Compound; Space group; Case; Functional; Remark; Result; measured
TaCu; R-3m; (11-20) face, 5.5 Å film; RPBE; -; work function 3.5 eV; -
B2PN; -; isolated sheet; MACE-MPA-0 (machine-learned potential); doubtful: the cell and its end members may not have kept one structure; mixing energy relative to isostructural BN and BP sheets 428.0 meV per atom; -
VMoN2; P-3m1; -; revPBE; -; N(E) within ~0.4 eV of EF 0.449 states/eV per atom; -
CsNaCl2; R-3m; (11-20) face, 11.1 Å film; HSE06@PBE; -; calculated band gap 5.4 eV; -
2H-niobium diselenide; P63/mmc; -; PBE; doubtful; N(E) within ~0.4 eV of EF 0.715 states/eV per atom; -
ThCoAu; P63/mmc; -; PET-OMat-S (machine-learned potential); doubtful: the cell and its end members may not have kept one structure; ΔH_mix relative to ThAu2 (P6/mmm) and ThCo2 (P6/mmm) 158.7 meV per atom; -
Ga2TeSe; -; neutral Se on the Ga site (SeGa) (next to 1 Ga and 3 Te) in a sheet, 64-atom cell; PBE; -; "vertical distance between the top and bottom atoms 5.151 Å; mean outward NN displacement Δr around the defect 0.198 Å; maximum change in position of a host atom 0.272 Å"; -
Pt3PdGeSi3; Pm; neutral Si-site vacancy (VSi) (next to 2 Pd, 4 Pt and 2 Si), 32-atom cell; r2SCAN; -; "mean outward NN displacement Δr around the defect 0.019 Å; maximum change in position of a host atom 0.138 Å"; -
Bi2Br3I3; -; isolated sheet; LDA; doubtful; VBM depth below vacuum 7.0 eV; -
Al2PAs; P3m1; (11-20) face, 7.9 Å film; PBE; -; conduction band minimum below the vacuum level 4.0 eV; -
HfPdAl; F-43m; (110) face, 4.3 Å film; AM05; -; N(E) within ~0.2 eV of EF 1.187 states/eV per atom; -
Li4Fe4S4Te3Se; P3m1; -; r2SCAN; -; calculated band gap 0.0 eV; -
In5P2Sb3; Imm2; (100) face, 4.4 Å film; LDA; -; calculated smallest direct gap 1.436 eV; -
α-germanium selenide; -; isolated sheet, 3 layers; PBE; -; conduction band minimum below the vacuum level 3.6 eV; GeSe (Pnma): electron affinity 4.27 eV (ionisation energy less the band gap)
CaMgGe; F-43m; -; PBE; -; atomic volume 26 A^3/atom; -
ScAlN2; -; (110) film, about 8 Å thick ({100} on the underlying cubic axes); HSEsol; -; calculated band gap 2.5 eV; -
NaSi2; P4132; (001) face, 6.4 Å film; PBEsol; -; conduction band minimum below the vacuum level 3.9 eV; -
rutile-type silica; -; (001) face, 12.1 Å film; HSE06; -; calculated band gap 4.4 eV; bulk SiO2 (P42/mnm): optical gap 8.75 eV (single crystal, 290 K, optical absorption threshold)
Ca2Cd2SbAsI2; Fmm2; -; WC; -; CBM effective mass 0.22 m_0; -
SiSn; R-3m; (10-11) face, 10.7 Å film, hydrogen-capped; PBEsol; doubtful; N(E) within ~0.2 eV of EF 0.048 states/eV per atom; -
Mg2Hg3ZnTe6; Cm; -; SevenNet-l3i5 (machine-learned potential); -; B0 35 GPa; -
PtCu2; P21/m; (010) face, 6.7 Å film; r2SCAN; -; "mean NN distance 2.513 Å; film thickness (nucleus to nucleus) 5.229 Å; shortest interatomic distance 2.478 Å"; -
SnSi2CGe2; I-4m2; (100) surface, 3.7 Å film; PBEsol; -; "mean NN distance 2.159 Å; film thickness (nucleus to nucleus) 4.038 Å; shortest interatomic distance 1.809 Å"; -
β-germanium nitride; P63/m; (0001) face, 6.2 Å film; PBE+D3; -; VBM depth below vacuum 6.0 eV; -
Ag; R-3m; (0001) surface, 21.0 Å film; PBEsol; -; N(E) within ~0.2 eV of EF 0.301 states/eV per atom; -
Ti3Co2NiSi3; Amm2; -; PBEsol; -; E_f -0.8 eV atom⁻¹; -
Ga2AlPAs2; I-4m2; -; PBE+D3; -; directionally averaged hole effective mass (harmonic mean) 0.181 m_0; -
Ba2Sr2IrRhO8; Amm2; -; MACE-MPA-0 (machine-learned potential); doubtful: the cell and its end members may not have kept one structure; ΔH_mix relative to BaSrIrO4 (I4mm) and BaSrRhO4 (I4mm) -11.04 meV per atom; -
TiTaSi4; F222; -; PBE; -; N(E) within ~0.2 eV of EF 0.264 states/eV per atom; -
Si3Ge3N8; Pm; In on the Ge site (InGe) (site 2 of 3), 1 in 6; PBEsol; -; "a 7.960 Å; cell parameter along the b axis 3.024 Å; cell length c 7.863 Å; average bond length at the dopant site (4 nearest neighbors) 2.023 Å; ΔV_atom/V_atom 3.287 %"; -
ZrO2; Pca21; -; LDA; -; calculated band gap 3.8 eV; ZrO2 (phase not stated): band gap 5.8 eV (gate oxide)
KIn2Ga2; I4/mmm; (100) face, 9.2 Å film; r2SCAN; doubtful: it includes the strain energy of another functional's geometry; E_surf 0.5 J m-2; -